Calculated properties

With DFT-LDA, we obtain for Na [R-3m] a calculated band-gap energy of 0.00 eV. Measurements on Na (bcc, Im-3m) find a band gap of 0 eV (a metal, no gap). With GW (G0W0@PBE), we obtain for NaCl-type SrTe (under biaxial strain of -1.2% in the (110) plane) a calculated band-gap energy of 2.63 eV. In the lab, unstrained SrTe (Fm-3m) shows a smallest direct gap of 3.6 eV (optical spectroscopy). Calculations on magnesite (MgCO₃) (under biaxial strain of -0.5% in the (0001) plane) with TPSS yield a calculated band-gap energy of 5.21 eV. With DFT (PBEsol), we obtain for trigonal CaMg₂Sb₂ [P3̄m1] a calculated band-gap energy of 0.68 eV.